Simulation summary

Calculations on the Va_{O}⁰ defect in tetragonal BiNbO4 in I4_1/a, no. 88 (24-atom cell) with HSE06 yield a calculated largest energy gap near the Fermi level of 2.122 eV and a calculated electronic gap between occupied and empty levels of 2.122 eV. In the lab, undoped BiNbO4 (phase not stated) shows a band gap of 3.5 eV. Calculations on monoclinic ZrS3 in P2_1/m, no. 11 with HSE06+D3(BJ) yield a calculated largest energy gap near the Fermi level of 1.876 eV and a calculated electronic gap between occupied and empty levels of 1.876 eV. Measurements on it find an optical gap of 2.0 eV (rounded literature value). With HSE06, we obtain for a 2D form of Sn3GeS4Se4 a calculated largest energy gap near the Fermi level of 1.271 eV and a calculated electronic gap between occupied and empty levels of 1.271 eV. With HISS, we obtain for the Zr_{Y} defect in rhombohedral YTlSeTe in R3m, no. 160 (1 in 7) (remark: doubtful) a calculated largest energy gap near the Fermi level of 1.000 eV. With r²SCAN-L, we obtain for monoclinic Ba3In2P4 in C2/c, no. 15 a calculated largest energy gap near the Fermi level of 1.420 eV and a calculated electronic gap between occupied and empty levels of 1.420 eV. Calculations on tetragonal ordered In0.5Ga0.5N in P-4m2, no. 115 with GW (G0W0 from r²SCAN) yield a calculated largest energy gap near the Fermi level of 1.055 eV and a calculated electronic gap between occupied and empty levels of 1.055 eV. As measured, In0.5Ga0.5N (alloy, wurtzite, P63mc) has a band gap of 1.75 eV (film, 295 K, optical absorption). With TASK, we obtain for the In_{Mg} defect (4-fold site) in tetragonal Mg3BN3 in P4/mmm, no. 123 (1 in 24) a calculated largest energy gap near the Fermi level of 1.235 eV and a calculated electronic gap between occupied and empty levels of 0.000 eV. With HSE06, we obtain for I substituting for Te in Cd3S2Te in Fdd2 (1 in 4) a calculated largest energy gap near the Fermi level of 1.357 eV and a calculated electronic gap between occupied and empty levels of 0.000 eV. Calculations on a neutral B vacancy in GaAl4BN6 in P3 (72-atom cell) with evGW0@r²SCAN yield a calculated largest energy gap near the Fermi level of 2.897 eV and a calculated electronic gap between occupied and empty levels of 2.064 eV. With HSE06, we obtain for the Zr_{Sr} defect in tetragonal SrTiO3 (1 in 8) a calculated largest energy gap near the Fermi level of 3.907 eV and a calculated electronic gap between occupied and empty levels of 0.000 eV. In experiments on undoped SrTiO3 (perovskite, I4/mcm), the band gap is 3.22 eV (single crystal, 8 K, photoluminescence). With r2SCAN, we obtain for the Au_{Ge} defect in CdGeP2 chalcopyrite (1 in 10) a calculated largest energy gap near the Fermi level of 0.888 eV and a calculated electronic gap between occupied and empty levels of 0.000 eV. Experiment gives undoped CdGeP2 (I-42d) a band gap of 1.8 eV. Calculations on the Al_{Ga} defect in triclinic In3GaAs3Sb in P1, no. 1 (1 in 4) with PBE0-1/3 (remark: doubtful) yield a calculated largest energy gap near the Fermi level of 1.110 eV and a calculated electronic gap between occupied and empty levels of 1.110 eV.